First-principles data

According to derived from perturbation theory for the dielectric response (r2SCAN), monoclinic ordered Ta₀.₅Nb₀.₅OCl₂ [Cm] has a greatest of the three principal refractive indices of 2.42 and a largest principal value of Z*(Nb) of 10.07 e.

At the PBEsol, for the best-conducting or the mean polarisation level, tetragonal MgPt₂Sn₂ [P4̄m2] (wavelength: 633, thickness: 10) shows an energy of the lowest-lying plasmon mode for the most conducting or the mean polarization of 12.64 eV.

According to r²SCAN, tetragonal Cu₂BeHfTe₄ [P4̄2m] has a cell volume per atom of 27 Å³ per atom.

When Bi0.5Na0.5TiO3 (rhombohedral perovskite, R3c) is measured, the band gap is 3.3 eV. According to r²SCAN, monoclinic NaBiTi₂O₆ [Pc] has a computed band gap of 2.9 eV.

At the r²SCAN level, orthorhombic SbF₃ [Cmc2₁] shows a total magnetic moment per atom of 0.0 μ_B/atom.

In experiments on PoO2 (Fm-3m), the volume is 15.33 Å³/atom (diffraction). At the r²SCAN level, orthorhombic PoO₂ [Pbcn] shows a cell volume per atom of 16 Å³ per atom.

According to r2SCAN+rVV10, orthorhombic Cs₃LiAg₂Te₃ [Pmmn] has a lowest zone-centre optical mode frequency of 28 1/cm and a highest Γ-point phonon frequency including LO–TO splitting of 282 1/cm.

According to r2SCAN+rVV10, β-BiI has a volumetric mass density of 6.85 g/cm^3, an energy above the convex hull of competing phases of 12 meV per atom and an energy of cohesion of 2.30 eV atom⁻¹.

According to r2SCAN+rVV10, hexagonal Th₅SiSb₃ [P6₃/mcm] has a total magnetic moment per atom of 0.0 μ_B/atom.

According to r²SCAN, L12 TiRh₃ has a line resistivity at 8 nm linewidth and 300 K (square cross-section, r2SCAN) of 20.6 uOhm cm.

According to r2SCAN+rVV10, BiB3SeS5 [P21/c] has a volumetric mass density of 3.54 g/cm^3 and an energy of cohesion of 4.37 eV atom⁻¹.

According to phonons alone in PBEsol, at 300 K, tetragonal HfBiH [P4/nmm] has an electron MFP at 300 K of 6.6 nm.

According to HSE, Rb2MgGeBr6 [P21] has a computed Eg^dir of 3.24 eV.

According to r²SCAN, tetragonal CuAlGeSiAs₄ [I4̄] has a heat of formation of -0.2 eV atom⁻¹.

According to r2SCAN+rVV10, tetragonal SrCaSn [P4/nmm] has a volumetric mass density of 3.83 g/cm^3 and an energy of cohesion of 3.31 eV atom⁻¹.

At the HSE level, tetragonal Na₂HgSnS₄ [I4̄] shows a computed Eg^dir of 2.57 eV.

As measured, KLuS2 (R-3m) has a volume of 24.61 Å³/atom (301 K, diffraction). At the HSE06+D3 level, KLuS2 [R-3m] shows a cell volume per atom of 24 Å³ per atom.

According to HSE, KNaCl2 [P4/mmm] has a computed Eg^dir of 6.19 eV.

When MgAl (phase not stated) is measured, the band gap is 0 eV (metallic, no gap). According to r²SCAN, cubic MgAl [Pm3̄m] has a computed band gap of 0.0 eV.

According to r²SCAN, tetragonal Mg₂Pt [I4/mcm] has a computed band gap of 0.0 eV.

At the r2SCAN+rVV10 with independent particles and HSE06's gap, at 589 nm level, Ra3Ga2Se6 [C2/c] shows a birefringence Δn at 589 nm for a photon energy below the direct gap of 0.086 and a sub-direct-gap refractive index n(589 nm) of 2.48.

At the DD-r2SCANH with spin-orbit coupling level, tetragonal LiInGeS₄ [I4̄] shows a smallest vertical gap relative to the band gap Eg, both from DD-r2SCANH of 0.00 eV.

At the r²SCAN level, AuCu3-type PrSn₃ (remark: 4f moments left out) shows a total magnetic moment per atom of 0.0 μ_B/atom.

At the r²SCAN level, rucklidgeite (PbBi2Te4) [R-3m] shows a high-frequency dielectric constant ε∞ of 24.90.